First-principles data

According to GGA-PBEsol, tetragonal ordered ZrSe0.75S0.25 in #107 has a K_0 of 100 GPa.
At the GGA-PBEsol level, tetragonal MoAl2Cu in #123 shows a density of states N(E) averaged over approximately E_F ± 0.2 eV of 0.550 states/eV per atom, a G_H of 54.98 GPa, a VRH-averaged elastic modulus E of 147.8 GPa, a c11 of 247.8 GPa, a c12 of 113.3 GPa and a c13 of 128.4 GPa.
At the TASK level, trigonal sulphur (S) in #154 (remark: doubtful: the cells may differ in a second way, such as a distortion that only some of them made, so their differences needn't come from the stated change) shows a calculated minimum direct energy gap of 3.175 eV.
According to r²SCAN, Cu3Ag in P-6m2 has a formation enthalpy of 0.1 eV atom⁻¹.
At the WC level, rhombohedral ordered AlP0.8Sb0.2 in #160 shows a density of states N(E) averaged over approximately E_F ± 0.2 eV of 0.045 states/eV per atom.
According to GGA-PBEsol, NiAs-type SnCu ((10-10) in-plane biaxial strain of -1.2%) (remark: without LO-TO splitting) has a highest Γ-point phonon frequency of 251 cm⁻¹.
According to r²SCAN, orthorhombic Cs4BiAsSb4 in #42 has a mass density of 4.417 g/cc, a mean nearest-neighbor separation of 3.203 Å, a length of lattice vector a of 10.12 Å, a lattice parameter b of 11.40 Å, a unit-cell edge length c of 16.98 Å and an avg. 1NN shell distance (Cs site) of 4.057 Å.
According to HSE, Sc3Pt2Au in P4/mmm has a calculated band gap of 0.0 eV.
At the DFT-LDA level, rhombohedral CaZn3SeTe3 in #160 shows a volume of 29 Å³ per atom.
According to DD-RSH-CAM+SOC, Mg6HfO8 in Fm-3m has a calculated minimum direct energy gap of 8.205 eV.
According to OFR2, cubic Mg4Te3O in #215 has a m_e* of 0.18 mₑ.
At the GGA-PBEsol level, wurtzite indium(III) antimonide in #186 (-4.5% (0001) biaxial strain, out-of-plane dimension fixed) shows a direction-averaged in-plane stress σ_ip (positive for tension) of -5.750 GPa.
According to HSE, orthorhombic TaVMn in #74 has a formation enthalpy of 0.3 eV atom⁻¹.
At the rVV10 level, Zn3InAlS6 in R3m shows a G_H of 21.11 GPa, a VRH-averaged elastic modulus E of 56.70 GPa, a c11 of 97.05 GPa, a c12 of 48.31 GPa, a c13 of 35.31 GPa and a c33 of 110.1 GPa.
At the r²SCAN level, tetragonal W2Au3Zn in #123 shows a density of states N(E) averaged over approximately E_F ± 0.2 eV of 0.575 states/eV per atom, a direction-averaged Drude plasma frequency of 6.115 eV, an in-plane Drude plasma frequency of 6.926 eV, a c-axis Drude plasma frequency of 4.028 eV, a ρ × λ (directional average) of 8.916 10⁻¹⁶ Ω m² and a product of resistivity and electron mean free path in the ab plane of 6.881 10⁻¹⁶ Ω m².
At the HSE level, InPbI2Br in Cm shows a volume of 44 Å³ per atom.
According to r²SCAN, trigonal Fr3HBr2 in #164 has a maximum zone-centre phonon frequency ω_max of the modelled cell of 523.5 cm⁻¹.
At the GGA-PBEsol level, monoclinic niobium sesquioxide (Nb2O3) in #15 shows a length of lattice vector a of 9.220 Å, a lattice parameter b of 5.216 Å, a unit-cell edge length c of 5.173 Å, a mass density of 6.992 g/cc, a mean nearest-neighbor separation of 2.063 Å and a cell angle beta (conventional cell) of 116.8 deg.
According to r²SCAN, Sc2MoGa3 in R-3m has a volume of 18 Å³ per atom.
According to r²SCAN, monoclinic Cd4Hg2S3Te3 in #8 has a formation enthalpy of -0.5 eV atom⁻¹.
At the BEEF-vdW level, tetragonal TaAu in #123 shows a volume of 18 Å³ per atom.
At the HSE06+D3(BJ) level, trigonal ordered HfSe1.5Te0.5 in #156 (-2.25% axial strain in the [1-100] direction) shows a volume of 24 Å³ per atom.
At the HSE06+D3(BJ) level, SbN9 in R-3 shows a calculated minimum direct energy gap of 3.864 eV.
At the r²SCAN level, tetragonal RbKMg2As2 in #99 shows a m_e* of 0.17 mₑ.
At the PET-OMat-S (machine-learned potential) level, tetragonal Rb3AuCl2 in #139 shows a formation enthalpy of -1.5 eV atom⁻¹.
According to HSEsol, orthorhombic Ti3Fe in #71 has a density of states N(E) averaged over approximately E_F ± 0.2 eV of 0.702 states/eV per atom and an average band velocity magnitude at E_F of 2.799 10⁵ m/s.
At the PET-OMAD-S (machine-learned potential) level, tetragonal KAgSe in #129 ([001], [110] shear strain component = +3.6%) shows a lowest zone-center optical phonon frequency (negative if imaginary) of 46.29 cm⁻¹.
At the r²SCAN level, monoclinic La4N2S3 in #15 (+1.5% axial strain in the [010] direction) shows a lowest zone-center optical phonon frequency (negative if imaginary) of 71.26 cm⁻¹, a mean electronic dielectric constant ε_∞ of 6.312 and a n_∞ (orientational average) of 2.512.
At the GGA-PBEsol level, tetragonal MoIrPt8 in #83 shows a volume of 15 Å³ per atom.
At the DFT-LDA level, Al5C3N in P63mc (-3% biaxial strain in the (10-10) plane) shows a calculated band gap of 0.4 eV. When unstrained Al5C3N (alloy, P63/mmc) is measured, the band gap is 2.2 eV.
At the MS1 level, Ag2SrI4 in C2/m shows a volume of 42 Å³ per atom.
At the BLYP level, rhombohedral PdSnSe2 in #166 shows a volume of 24 Å³ per atom.